Computed values

PBE+D3(BJ) predicts that WTiSe2Te2 (P-6m2) has a crystal density of 7.952 g/cm^3, an average nearest-neighbor distance ⟨dNN⟩ of 2.644 angstrom, a unit cell dimension a of 3.479 angstrom, a unit cell dimension c of 12.84 angstrom and a ⟨dNN⟩ (Ti site, 6-fold coordination) of 2.567 angstrom.

DFT-r2SCAN gives hexagonal MnTe (manganese telluride) (#194) (-1.5% biaxial strain in the (0001) plane, other dimensions held) a magnetic moment per atom of 0.00 μB/atom.

MACE-MPA-0 (machine-learned potential) predicts that tetragonal Ba2SnPbO6 (barium tin lead oxide) (#123) (P4/mmm order with 67% unlike pairs) has a cell volume per atom of 15.6 Å³/atom.

CHGNet 0.3.0 (machine-learned potential) predicts that B-Gd2O3 (-3.6% biaxial strain in the (001) plane) has an E_strain of 27.89 meV per atom and an average of the two in-plane principal stresses (tension taken as positive) of -8.711 GPa.

RPBE predicts that CrGaF5 (Immm) (remark: doubtful: it includes the strain energy of another functional's geometry) has a heat of formation of -2.32 eV/atom.

PBE+D3(BJ) gives hexagonal HfVS4 (hafnium vanadium sulfide) (#187) (spins alternating (0001) planes) a cell volume per atom of 18.9 Å³/atom.

DFT-PBEsol gives tetragonal BaMgMoO8W (#82) a heat of formation of -2.39 eV/atom.

PET-OMat-S (machine-learned potential) predicts that orthorhombic Mn-Fe-Co compound MnFeCo2 (#44) (+1.2% biaxial strain in the (001) plane) has an E_strain of 3.331 meV per atom and an average of the two in-plane principal stresses (tension taken as positive) of 3.717 GPa.

MACE-MPA-0 (machine-learned potential) predicts that rhombohedral Zr4Pt3NiGe4 (zirconium platinum nickel germanide) (#160) has a G_VRH of 57.28 GPa, a Young's modulus (Voigt–Reuss–Hill average) of 153.9 GPa, an elastic stiffness coefficient c11 of 245.1 GPa, an elastic stiffness coefficient c12 of 126.7 GPa, an elastic stiffness coefficient c13 of 116.4 GPa and an elastic stiffness coefficient c33 of 263.5 GPa.

PET-OMat-S (machine-learned potential) gives orthorhombic MgNiF4 (magnesium nickel fluoride) (#65) (remark: without LO-TO splitting) a highest Γ-point phonon frequency of 501 cm^-1.

DFT-PBE predicts that orthorhombic Sm-Mo-Co compound SmMo2Co10 (#71) has a heat of formation of -0.01 eV/atom.

PET-OMAD-S (machine-learned potential) predicts that tetragonal BCTa4 (#125) has a cell volume per atom of 13.0 Å³/atom.

DFT-PBE predicts that Hf3Nb5C2N6 (Amm2) (+2% biaxial strain in the (001) plane) has a cell volume per atom of 11.6 Å³/atom.

DFT-PBEsol predicts that trigonal CdMnTe2 (cadmium manganese telluride) (#156) (remark: not the ground state) has a calculated band gap Eg of 0.20 eV. When CdMnTe2 (alloy, F-43m) is measured, the band gap is 2.1 eV (293 K, optical absorption edge).

DFT-PBEsol predicts that monoclinic VNbO4 (vanadium niobium oxide) (#4) (+1% uniaxial strain along [100]) has a unit cell dimension a of 5.582 angstrom, a cell length b of 4.670 angstrom, a unit cell dimension c of 5.558 angstrom, a crystal density of 5.311 g/cm^3, an average nearest-neighbor distance ⟨dNN⟩ of 1.978 angstrom and a minimum first-shell distance around Nb of 1.983 angstrom.

PBE+D3(BJ) predicts that MoSeTe (P3m1) has a cell volume per atom of 21.9 Å³/atom.

DFT-r2SCAN predicts that tetragonal Ba3HfO5 (barium hafnium oxide) (#140) has a heat of formation of -3.13 eV/atom.

DFT (LDA) gives ZrN (P63/mmc) (+1.5% uniaxial strain along [11-20]) a cell volume per atom of 11.7 Å³/atom. As measured, unstrained ZrN (Fm-3m) has a volume of 11.99 Å³/atom (diffraction).

DFT-PBEsol predicts that trigonal ScIn2AlN4 (scandium indium aluminum nitride) (#156) has a lowest ω_opt(Γ) (< 0 if imaginary) of 67.87 cm^-1.

DFT-PBE predicts that hexagonal Rb2CdHfSe4 (rubidium cadmium hafnium selenide) (#187) (-0.75% biaxial strain in the (0001) plane) has an εzz (z normal to the (0001) plane) of 0.757 %.

DFT-r2SCAN gives face-centered cubic Pt a bulk modulus B0 of 273 GPa. Experiment gives it a bulk modulus of 276 GPa (fcc, 298 K, annealed).

PBE+SOC predicts that a two-dimensional structure of MoReS2Se2 (+0.5% biaxial strain in its plane) (remark: doubtful) has a WF of 4.71 eV.

MS2 predicts that ZrReS2Se2 (P-6m2) has a mean density of states in a window of roughly ±0.2 eV centred on EF of 0.456 states/eV per atom.

DFT-PBEsol predicts that orthorhombic Ca3CdO4 (calcium cadmium oxide) (#65) (-1.5% uniaxial strain along [100]) has a longest Ca bond length in the first coordination shell of 2.387 angstrom and a mean ε_trans of 0.394 %.

DFT-PBEsol predicts that GeSi5N8 (R-3m) (-3% biaxial strain in the (0001) plane, other dimensions held) has an ε(0) of 12.2.

DFT-PBEsol predicts that Ta3Nb4VN8 (Cm) (+2.4% biaxial strain in the (001) plane, other dimensions held) has a mean density of states in a window of roughly ±0.4 eV centred on EF of 0.141 states/eV per atom, an E_strain of 29.22 meV per atom and an average of the two in-plane principal stresses (tension taken as positive) of 17.73 GPa.

revPBE predicts that monoclinic Y2Sc2GaN5 (yttrium scandium gallium nitride) (#8) (on the lattice of Y2Sc2InN5) has a calculated Eg^dir of 1.349 eV.

CHGNet 0.3.0 (machine-learned potential) gives orthorhombic GeNiPtSi (#31) (+1.6% uniaxial strain along [001]) an E_strain of 0.621 meV per atom and a tension-positive uniaxial stress of 0.895 GPa.

DFT-PBEsol predicts that tetragonal O6Pb2SiTi (#123) has a heat of formation of -2.19 eV/atom.

DFT-PBEsol predicts that Al2GaP3 (Cc) (+3% biaxial strain in the (001) plane, other dimensions held) has an E_strain of 22.51 meV per atom and an average of the two in-plane principal stresses (tension taken as positive) of 5.621 GPa.

DFT-PBE gives tetragonal HfZr2TiO8 (hafnium zirconium titanium oxide) (#121) (+1.6% uniaxial strain along [001]) a mean ε_trans of -0.257 %.

DFT-r2SCAN gives monoclinic Ge2Sb2Te5 (#8) (+3.6% biaxial strain in the (100) plane) an average of the two in-plane principal stresses (tension taken as positive) of 1.891 GPa.